Computed values

Calculations on InTaS2 (P-6m2, #187) with r2SCAN, at 300 K with vibrations yield an equilibrium volume at 300 K (r2SCAN + phonons) of 21.25 Å³/atom. Calculations on Ga4SbAs3 (P-43m, #215) with r2SCAN, at 300 K with vibrations yield an equilibrium volume at 300 K (r2SCAN + phonons) of 24.39 Å³/atom. With r2SCAN, at 300 K with vibrations, we obtain for calcite-type GaBO3 an equilibrium volume at 300 K (r2SCAN + phonons) of 8.67 Å³/atom. In experiments on it, the volume is 8.53 Å³/atom (100 K, diffraction). Calculations on layered perovskite Ca2Nb2O7 (P21, #4) with r2SCAN, at 300 K with vibrations yield an equilibrium volume at 300 K (r2SCAN + phonons) of 12.88 Å³/atom. Experimentally, Ca2Nb2O7 (P21) has a volume of 12.75 Å³/atom (diffraction). Calculations on icosahedral boron arsenide (B6As) with r2SCAN, at 300 K with vibrations yield an equilibrium volume at 300 K (r2SCAN + phonons) of 9.33 Å³/atom. Calculations on LiBiF4 (I41/a) with r2SCAN+rVV10, at 300 K with vibrations yield an equilibrium volume at 300 K (r2SCAN + phonons) of 13.04 Å³/atom. Measurements on it find a volume of 13.25 Å³/atom (diffraction). Calculations on NaNbO2 (P63/mmc) with r2SCAN+rVV10, at 300 K with vibrations yield an equilibrium volume at 300 K (r2SCAN + phonons) of 10.93 Å³/atom. As measured, it has a volume of 11.01 Å³/atom (diffraction). With r2SCAN, at 300 K with vibrations, we obtain for CaPdBi (Pnma, #62) an equilibrium volume at 300 K (r2SCAN + phonons) of 24.57 Å³/atom. With r2SCAN, at 300 K with vibrations, we obtain for CaB2C6 (Fmm2, #42) an equilibrium volume at 300 K (r2SCAN + phonons) of 11.53 Å³/atom. Calculations on ScAl3N4 (Cm, #8) with r2SCAN, at 300 K with vibrations yield an equilibrium volume at 300 K (r2SCAN + phonons) of 11.44 Å³/atom. With r2SCAN, at 300 K with vibrations, we obtain for half-Heusler CaAuBi an equilibrium volume at 300 K (r2SCAN + phonons) of 27.89 Å³/atom. When it is measured, the volume is 26.80 Å³/atom (diffraction). With r2SCAN, at 300 K with vibrations, we obtain for cubic perovskite SrFeO3 (Pm-3m, #221) an equilibrium volume at 300 K (r2SCAN + phonons) of 11.43 Å³/atom. With r2SCAN, at 300 K with vibrations, we obtain for Mg2SiO4 (Fd-3m, #227) an equilibrium volume at 300 K (r2SCAN + phonons) of 9.47 Å³/atom. Experiment gives it a volume of 9.36 Å³/atom (diffraction). With r2SCAN, at 300 K with vibrations, we obtain for Y5Mo2O12 (C2/m) an equilibrium volume at 300 K (r2SCAN + phonons) of 13.29 Å³/atom. Measurements on it find a volume of 13.10 Å³/atom (diffraction). Calculations on TiFe (Pm-3m) with r2SCAN, at 300 K with vibrations yield an equilibrium volume at 300 K (r2SCAN + phonons) of 12.77 Å³/atom. In experiments on it, the volume is 13.18 Å³/atom (diffraction). Calculations on Ga2GeTe (I-42d, #122) with r2SCAN+rVV10, at 300 K with vibrations yield an equilibrium volume at 300 K (r2SCAN + phonons) of 26.36 Å³/atom.